formula & symmetry & system & method & remark & result & measured \\
\hline
C32H34N2O2S2 & P-1 & - & r2SCAN+D3(BJ) & without LO-TO splitting & top zone-centre optical mode 3210 cm⁻¹ & - \\
Pd2CoNi4 & Imm2 & - & PBEsol & - & mean atomic volume 12 Å^3/atom & - \\
VTi2Si2C5 & P3m1 & at the lattice parameters of NbTi2Si2C5 & HSE06 & - & net magnetization 0.1 μ_B/atom & - \\
C8H8N2O2 & C2/c & pressurized to 4.5 GPa & BLYP+D3(BJ) & doubtful & orientationally averaged effective hole mass (harmonic average) 2.311 m₀ & - \\
Ti2STe3 & Pm & - & r2SCAN+rVV10 & - & E_f -1.0 eV per atom & - \\
Li2BaCrO4 & I-42m & spin spiral with a rotation angle of 90° & PBEsol+U & - & net magnetization 0.0 μ_B/atom & - \\
MgCd2Zn2O5 & Cm & - & HSE06 & - & mean atomic volume 14 Å^3/atom & - \\
Ca3Ga3Si2SbO14 & P321 & - & SevenNet-l3i5 (machine-learned potential) & - & Hill-averaged shear modulus GH 26.01 GPa; Young's modulus (Voigt–Reuss–Hill average) 71.87 GPa; elastic stiffness constant C11 139.4 GPa; elastic stiffness constant C12 74.43 GPa; elastic stiffness constant C13 73.09 GPa; elastic stiffness constant C33 205.3 GPa & - \\
GaAlSb2 & P63mc & - & mTASK & doubtful & DOS near EF (about ±0.2 eV) 0.135 states/eV per atom & - \\
Na3InCl6 & R-3 & - & r²SCAN & - & E_f -1.8 eV per atom & - \\
Ti2VSSe5 & P3m1 & strained +3% in shear between [11-20] and [1-100] & OFR2 & - & net magnetization 0.1 μ_B/atom & - \\
PbGe2Cl6 & C2/m & -2% [100] uniaxial strain & r²SCAN & - & computed E_gap 3.1 eV & - \\
PtZn2Sn & P63/mmc & - & mTASK & doubtful: the k-mesh, or the interpolation on it, may be too coarse & DOS near EF (about ±0.2 eV) 0.185 states/eV per atom & - \\
EuPt4Ag & F-43m & - & PBEsol+SOC & not the ground state; doubtful & DOS near EF (about ±0.2 eV) 1.587 states/eV per atom & - \\
K2SrTa2O7 & I4/mmm & - & HSE06 & - & a-axis length 3.976 Å; unit-cell parameter c 21.86 Å; mass density 6.148 g/cm3; mean nearest-neighbour (NN) spacing 2.145 Å; distance from oxygen to the closest atom in its first coordination shell 1.846 Å; maximum first-shell O–neighbour separation r_max 2.101 Å & a = 3.986, c = 21.785 Å (diffraction) \\
Ge8S3Se4Te & P4/mmm & - & MS2 & doubtful: it includes the strain energy of another functional's geometry & E_f -0.1 eV per atom & - \\